DFT results

monoclinic Ni6Ag2SnPb11 [Pm]
functional: HSE06 hybrid DFT
calculated VBM–CBM gap: 0.00 eV

Sn2HgSeTe2 [C2]
functional: HSE06 hybrid DFT
calculated VBM–CBM gap: 0.00 eV

rhombohedral Li4BaBi2 (10-10) [R-3m], slab thickness = 5.6 Å
functional: DFT (PBEsol)
remark: doubtful: the cells may differ in a second way, such as a distortion that only some of them made, so their differences needn't come from the stated change
calculated VBM–CBM gap: 0.53 eV

Nb4Ru5Ir [P-1], (100) surface, 8.9 Å film
functional: optB86b-vdW
calculated VBM–CBM gap: 0.00 eV

monoclinic Li2BrI (0 1 0) [Cm], slab thickness = 6.5 Å
functional: HISS
calculated VBM–CBM gap: 5.85 eV

monoclinic SnGeSSe3 [P21/m], two-dimensional (2D) nanosheet, 1 ML
functional: rVV10
calculated VBM–CBM gap: 0.19 eV

tetragonal HfCo2BSi [I4mm]
functional: HISS
calculated VBM–CBM gap: 0.00 eV

monoclinic RuSeTe [P21/c]
functional: HISS+SOC
calculated VBM–CBM gap: 1.63 eV

monoclinic Y2ScGaN4 (0 1 0) [C2/m], slab thickness = 6.5 Å
functional: HISS+SOC
calculated VBM–CBM gap: 2.39 eV

monoclinic K2N2F (0 1 0) [C2/m], slab thickness = 5.7 Å
functional: HSE06 hybrid DFT
calculated VBM–CBM gap: 0.00 eV

monoclinic NiWO4 (0 1 0) [P2/c], slab thickness = 5.6 Å
functional: HSE06 hybrid DFT
remark: not the ground state
calculated VBM–CBM gap: 4.12 eV
measured: bulk NiWO4 (monoclinic wolframite, P2/c): band gap = 3.0 eV (powder, 300 K, optical absorption)

rhombohedral La4ZnAl2 [R-3m]
functional: HISS
calculated VBM–CBM gap: 0.00 eV

hexagonal Rh2Sn3 (11-20) [P63/mmc], slab thickness = 6.3 Å
functional: r2SCAN+D3(BJ)-ATM
calculated VBM–CBM gap: 0.00 eV

monoclinic Sr2SiO4 (1 1 0) [P21/m], slab thickness = 7.7 Å
functional: HISS
calculated VBM–CBM gap: 4.48 eV

tetragonal V5Al3 [I4/mmm]
functional: HISS
calculated VBM–CBM gap: 0.00 eV

trigonal Li2Nb2Se3S (11-20) [P3m1], slab thickness = 5.2 Å
functional: HISS
calculated VBM–CBM gap: 0.87 eV

tetragonal Mg4CuZn (1 0 0) [I422], slab thickness = 9.8 Å
functional: HSE12s
calculated VBM–CBM gap: 0.00 eV

monoclinic Ti2TaW2Mo4 [C2/m]
functional: EV93
calculated VBM–CBM gap: 0.00 eV

orthorhombic Cs4CdHgTe4 [I222]
functional: GW (G0W0 from r2SCAN)
calculated VBM–CBM gap: 2.97 eV

rhombohedral Co2PtNi3 (0001) [R-3m], slab thickness = 18.5 Å
functional: HSE06 hybrid DFT
calculated VBM–CBM gap: 0.00 eV

tetragonal Hf5Se4 (1 1 0) [I4/m], slab thickness = 21.9 Å
functional: HSE12
calculated VBM–CBM gap: 0.00 eV

triclinic Ir6Pt4NiPd [P-1]
functional: HSE06 hybrid DFT
calculated VBM–CBM gap: 0.00 eV

tetragonal NbRuCu (1 1 0) [I4mm], slab thickness = 9.1 Å
functional: HSE06 hybrid DFT
calculated VBM–CBM gap: 0.00 eV

SrAl, film with its surfaces parallel to the (11-20) planes, around 9 angstroms thick, outermost aluminum swapped out for gallium
functional: HSE06 hybrid DFT
calculated VBM–CBM gap: 0.00 eV

triclinic Sr2CrN3 (0 0 1) [P-1], slab thickness = 6.0 Å
functional: PBEsol+DMFT
calculated VBM–CBM gap: 1.10 eV

PtNi2, (001) film, about 11 Å thick, with Fe for the outermost Ni
functional: HSE06 hybrid DFT
calculated VBM–CBM gap: 0.00 eV

ζ-Fe2N-type CV2 (0 0 1), slab thickness = 10.0 Å
functional: r2SCAN+D3(BJ)
calculated VBM–CBM gap: 0.00 eV
measured: bulk VC0.5 (alloy, orthorhombic, Pbcn): band gap = 0 eV (a metal, no gap)

monoclinic SrAuSbTe3 (0 1 0) [P21/m], slab thickness = 4.4 Å
functional: HSE12
calculated VBM–CBM gap: 1.59 eV

orthorhombic RbAlS2 [Ama2]
functional: DFT-LDA
calculated VBM–CBM gap: 2.85 eV

rhombohedral YHBrI [R3m], two-dimensional (2D) nanosheet, 3 ML
functional: HSEsol
calculated VBM–CBM gap: 3.87 eV

monoclinic Ru4NiSi5 (1 0 0) [C2/m], slab thickness = 17.6 Å
functional: HISS
calculated VBM–CBM gap: 0.00 eV

orthorhombic Ni2InTe (1 0 0) [Pbcm], slab thickness = 7.9 Å
functional: r2SCAN meta-GGA
calculated VBM–CBM gap: 0.00 eV